First-principles data

Task: estimate the PBEsol result for HfWO4 (Pc, #7) (+1% [001] uniaxial strain).
Answer: N(E) within ~0.4 eV of E_F 0.342 states/eV per atom

Task: estimate the HSE06@PBE result for BaAl2SnO6 (R32, #155).
Answer: computed energy band gap 1.68 eV

Q: What does PBEsol give for BaSr2Mn3O9 (P-3m1) (remark: not the ground state)?
A: The ρ is 6.165 g/cm3, the mean nearest-neighbor separation is 2.062 Å, the length of lattice vector a is 5.406 Å, the c lattice constant is 6.613 Å and the mean bond length between the Mn site and its 6 nearest neighbours is 1.911 Å.

Q: What does HSE06@PBE give for La2O2Se (P-3m1) (-3% biaxial strain in the (0001) plane, other dimensions held)?
A: The computed minimum direct band gap is 3.898 eV.

Q: What does WC give for TiNbCu2 (Pmm2, #25) (under 2 GPa pressure)?
A: The computed energy band gap is 0.00 eV.

Q: What does TPSS give for CaZrSn2Si2 (Imm2, #44)?
A: The N(E) within ~0.2 eV of E_F is 0.527 states/eV per atom.

Q: What does PBE give for Sc2GaAl3N6 (Cm)?
A: The shortest center-to-vertex distance in the Al coordination polyhedron is 2.001 Å and the largest Al–ligand distance in the first coordination shell is 2.167 Å.

Task: estimate the PBEsol result for YAlTaNbO8 (P2, #3) (+1% [010] uniaxial strain).
Answer: average electron effective mass 5.66 mₑ

Task: estimate the HSE06 result for RbAgI2 (P-3m1, #164) (under 3 GPa pressure).
Answer: computed energy band gap 3.56 eV

Task: estimate the Stillinger-Weber (force field) result for a 2D slab of WMoSe4 (remark: without LO-TO splitting).
Answer: highest optical phonon frequency at Γ 392 cm-1

Task: estimate the PBEsol result for PbSb2O6-type CaSb2O6 (P-31m, #162).
Answer: V/N 13.4 Å³/atom
In the lab, it shows a volume of 13.27 Å³/atom (294 K, diffraction).

Task: estimate the PBE result for rock-salt TiN (Fm-3m, #225) (+0.8% equibiaxial strain in (111)).
Answer: V/N 9.7 Å³/atom
In the lab, unstrained TiN (Fm-3m) shows a volume of 9.49 Å³/atom (diffraction).